cubic MoO2 (Pa-3)
functional: r2SCAN
mean atomic volume: 10.5 Å3/atom
experiment: MoO2 (P21/c): volume 10.96 Å³/atom (diffraction)

D024 TiPt3 (P63/mmc)
functional: PBEsol
mean atomic volume: 14.8 Å3/atom
experiment: TiPt3 (P-3m1): volume 14.61 Å³/atom (diffraction)

orthorhombic InScSi2O7 (Imma)
functional: r2SCAN
mean atomic volume: 9.4 Å3/atom

ScBN2 (P3m1)
functional: rev-vdW-DF2
mean atomic volume: 9.6 Å3/atom

rhombohedral ordered Sb0.5P3.5Al3 (R3m)
functional: MACE-MPA-0 (machine-learned potential)
mean atomic volume: 21.8 Å3/atom

HfSiO4 (Cmmm), -1.2% biaxial strain in the (010) plane
functional: PBEsol
mean atomic volume: 9.9 Å3/atom
experiment: unstrained HfSiO4 (I41/amd): volume 10.73 Å³/atom (diffraction)

monoclinic Ru3VO8 (C2/m), at 5 GPa
functional: MS-PBEl
remark: doubtful: it relaxed to a cell whose proportions differ from the given one's by over 8%
mean atomic volume: 10.2 Å3/atom

rhombohedral AlMo4W2Ti (R-3m), R-3m order with 50% unlike pairs
functional: EAM (force field)
mean atomic volume: 16.2 Å3/atom